Computed values

DFT (r2SCAN) gives orthorhombic LiH3Si2O6 (space group Fdd2) a computed band gap of 6.1 eV. hybrid DFT (HSE06) gives the (010) surface of Ag3TeSe4 (space group Pmn21) (14.5 Å film) a computed band gap of 0.0 eV. DFT (r2SCAN) predicts that the (11-20) facet of trigonal NiAuSnBi (space group P3m1) (8.4 Å film) has a computed band gap of 0.0 eV. hybrid DFT (HSE06) predicts that the (100) surface of SrMg2InGe (space group I4mm) (9.1 Å film) has a computed band gap of 0.0 eV. DFT-LDA gives the (100) facet of orthorhombic Ca2Al3 (space group Fdd2) (7.6 Å film) a computed band gap of 0.0 eV. DFT-LDA gives monoclinic Mo4ReS9Te (space group Cm) a computed band gap of 0.0 eV. DFT (r2SCAN) predicts that the (010) facet of monoclinic Pd3Au4Cu (space group C2/m) (4.0 Å film) has a computed band gap of 0.0 eV. DFT-LDA predicts that a (110) thin film of Y2ZnIn (about 10 Å thick, with Sn for the outermost In) has a computed band gap of 0.0 eV. N12-SX gives orthorhombic CsBeBr3 (space group Cmc21) a computed band gap of 5.8 eV. DFT (r2SCAN) predicts that the (100) facet of monoclinic Ti2Al5 (space group C2/m) (5.7 Å film) has a computed band gap of 0.0 eV. N12-SX gives the (010) facet of monoclinic Cs2SiH2F4 (space group C2/m) (5.9 Å film) a computed band gap of 5.1 eV. HSE12 gives a (100) thin film of CaAl2Te4 (about 12 Å thick (on the ordered crystal's own axes), with S for the outermost Te) a computed band gap of 3.0 eV. hybrid DFT (HSE06) predicts that the (100) facet of orthorhombic Y2Cu2Ga (space group Immm) (4.1 Å film) has a computed band gap of 0.0 eV. DFT (r2SCAN) predicts that the (110) surface of Ti2Ni (space group Cmcm) (8.5 Å film) has a computed band gap of 0.0 eV. EV93 gives the (010) surface of Ba2Cu2BiS5 (space group C2/m) (4.0 Å film) a computed band gap of 0.0 eV. HISS gives monoclinic NaInSi2O6 (space group C2/c) a computed band gap of 6.7 eV. PBE0 gives monoclinic Ag2VPO6 (space group C2/m) a computed band gap of 3.5 eV. DFT (PBEsol) predicts that monoclinic Co2Pd4Ni5 (space group C2/m) has a computed band gap of 0.0 eV. hybrid DFT (HSE06) predicts that the (10-10) facet of hexagonal Mg3Y3PtPd2 (space group P-62m) (12.6 Å film) has a computed band gap of 0.0 eV. DFT (r2SCAN) gives the (010) facet of orthorhombic Cu2GeS3 (space group Cmc21) (9.6 Å film) a computed band gap of 0.8 eV. As measured, bulk Cu2GeS3 (Cc) has a band gap of 1.59 eV (exciton photoluminescence). hybrid DFT (HSE06) predicts that tetragonal MgAl2S4 (space group I-42m) has a computed band gap of 4.1 eV. Measurements on MgAl2S4 (Pnma) find a band gap of 4.33 eV (single crystal, 13 K, optical absorption). HSE03 predicts that a sheet of AgCrP2S6 (space group P2/c) (1 layer) (remark: not the ground state) has a computed band gap of 2.1 eV. Experimentally, bulk AgCrP2S6 (P2/c) has an optical gap of 1.32 eV (300 K, absorption onset from transmission and reflection). BLYP predicts that orthorhombic Nb8Mo6IrRu (space group Fmmm) has a computed band gap of 0.0 eV. hybrid DFT (HSE06) gives a (111) thin film of Y2FeGa6 (about 15 Å thick (on the ordered crystal's own axes)) a computed band gap of 0.0 eV. HISS predicts that the (101) facet of tetragonal Fe4Rh5Cu (space group P4/mmm) (8.8 Å film) has a computed band gap of 0.0 eV. r2SCANh gives monoclinic AlSiSe (space group C2/m) a computed band gap of 1.9 eV. hybrid DFT (HSE06) gives the (100) facet of wurtzite-derived BeSiN2 (10.0 Å film) a computed band gap of 3.8 eV. HSE12s predicts that orthorhombic NiCu3 (space group Pmmn) has a computed band gap of 0.0 eV. In the lab, Cu0.75Ni0.25 (alloy, Fm-3m) shows a band gap of 0 eV (metallic, no gap). hybrid DFT (HSE06) predicts that the (100) facet of alpha-NbPt3 (6.8 Å film) has a computed band gap of 0.0 eV. DFT (PBEsol) gives a (110) film of CaZnIn4 (about 13 Å thick (on the ordered crystal's own axes)) a computed band gap of 0.0 eV. hybrid DFT (HSE06) predicts that Pt2OCl2 (space group I41/amd) has a computed band gap of 2.7 eV. HISS predicts that the (110) facet of tetragonal Hf2PdCu (space group P4/mmm) (9.2 Å film) has a computed band gap of 0.0 eV.